Calculated properties

GW (G0W0 from r2SCAN) gives a sheet of Ge4SSe3 [P21/m] (1 layer) a computed lowest direct bandgap of 2.283 eV.

SG4 gives the (001) facet of LiPoO₂Br [P2₁/m, #11] (14.3 Å thick layer) a computed lowest direct bandgap of 1.851 eV.

DFT-HSE06 gives the (100) facet of YAuO [P4/nmm, #129] (9.5 Å thick layer) a computed lowest direct bandgap of 0.395 eV.

HISS+SOC predicts that In₂Ga₂PSb₃ [P3m1, #156] (remark: doubtful: the gap is so narrow that the bands may be crossed or inverted) has a computed lowest direct bandgap of 0.056 eV.

DFT-HSE06 predicts that the (100) facet of Sn₂Ge₃SeTe₄ [Imm2, #44] (8.4 Å thick layer) has a computed lowest direct bandgap of 0.670 eV.

DFT-HSE06 gives the (112̄0) facet of InAlBP₃ [P3m1, #156] (5.6 Å thick layer) a computed lowest direct bandgap of 1.201 eV.

HSE06+D3(BJ) predicts that an isolated sheet of SrThBr₆ [Pmma, #51] (1L) has a computed lowest direct bandgap of 3.816 eV and a hole effective mass (harmonic mean over directions) of 0.942 m0.

r2SCAN+D3(BJ)-ATM gives the (100) surface of CsKPdH4 [I-4m2] (6.1 Å film) a computed lowest direct bandgap of 3.392 eV.

DFT-HSE06 predicts that the (112̄0) facet of RbLuO₂ [P6₃/mmc, #194] (5.1 Å thick layer) has a computed lowest direct bandgap of 2.502 eV.

DFT-HSE06 gives the (100) surface of Zn5SeTe4 [I-4m2] (8.5 Å film) a computed lowest direct bandgap of 2.492 eV.

HISS predicts that a (112̄0)-cut slab of MgZn₃Te₄ (ca. 11 Å thick, outermost tellurium exchanged for sulfur) has a computed lowest direct bandgap of 3.293 eV.

Experiment gives bulk CaTaNO2 (orthorhombic perovskite, Pnma) a band gap of 2.47 eV (powder, UV-vis diffuse reflectance). DFT-HSE06 predicts that the (100) surface of CaTaNO2 [I4/mcm] (8.1 Å film) has a computed lowest direct bandgap of 2.864 eV.